When ⅔ F + ⅓ N on Si(111) at −1.2% strain is calculated with VASP (PBE) (remark: counted from the hydrogen-terminated face), the change in surface stress is 6.41 N/m.

When B8 MgTe is calculated with the study of doping limits (r²SCAN+rVV10, against HSE06's band edges), the lowest Fermi level attainable by p-type doping, referenced to the VBM is -0.37 eV and the n-type dopability limit below the conduction-band minimum (CBM) is -0.55 eV.

When SnS, doped with 10^19.43 cm⁻³ Na and 10^19.4 cm⁻³ Pb, grown at 200 °C with anion share 1 is calculated with VASP (PBEsol with hybrid band edges) (remark: an upper limit), the log10 of the compensating charge density in cm⁻³ is 12.

We ran r²SCAN+rVV10 on tetragonal BaHfN2 [P4/nmm] and found that its volumetric mass density is 8.05 g/cc, its decomposition energy (negative if stable) is -111 meV atom⁻¹ and its atomisation energy per atom is 6.27 eV per atom.

When rhombohedral YOCl [R-3m] is calculated with r²SCAN+rVV10, the ΔHf is -3.50 eV per atom. Experiment gives YOCl (P4/nmm) a formation enthalpy of -1020 kJ/mol, or -3.53 eV/atom (powder, 298 K, oxide melt drop solution calorimetry).

When orthorhombic LuCoSn [Pnma] is calculated with r²SCAN, the ΔHf is -0.45 eV per atom.

We ran r²SCAN on rhombohedral Li11Ir7Pt4Ga22 [R-3m] and found that its volumetric mass density is 10.03 g/cc, its decomposition energy (negative if stable) is 58 meV atom⁻¹, its atomisation energy per atom is 3.99 eV per atom and its DOS(EF) is 0.30 per eV per atom.

We ran r²SCAN on NaNi2MnO6 [C2] and found that its volumetric mass density is 4.17 g/cc, its decomposition energy (negative if stable) is 3 meV atom⁻¹ and its atomisation energy per atom is 4.55 eV per atom.

When rhombohedral CaTi(BO3)2 [R-3] is calculated with r²SCAN, the ΔHf is -3.04 eV per atom.

We ran r²SCAN on BeAl2O4 [Pnma] and found that its stabilisation energy of the self-trapped hole relative to the delocalised hole is 0.80 eV and its depth of the in-gap state of the self-trapped hole is 2.49 eV.

We ran HSE on orthorhombic Sr(OH)2 [Pnma] and found that its calculated bandgap energy is 6.00 eV.

When BN: monolayer hexagonal BN with 1 O added, and 2 B and 1 N removed, structure 9f911c is calculated with our DFT code (PBEsol), the energy change from the start is -1.41 eV.

When L12 TiPt3 [Pm-3m] is calculated with GGA-PBEsol, the ΔHf is -0.88 eV per atom.

When orthorhombic RbSnI2Cl [Pnma] is calculated with HSE, the ΔHf is -1.15 eV per atom.

We ran GGA-PBE on hexagonal LiBaN (10-11) [P6_3/mmc] (alternative termination) (remark: perhaps lowered by a distortion) and found that its E_surf is 0.11 J/m².

When the W Σ5(310) grain boundary co-doped with B and N is calculated with our DFT code (PBE), the grain boundary energy is -1.22 J/m², the embrittlement energy is 0.268 eV per solute and the grain boundary excess length is 0.541 Å.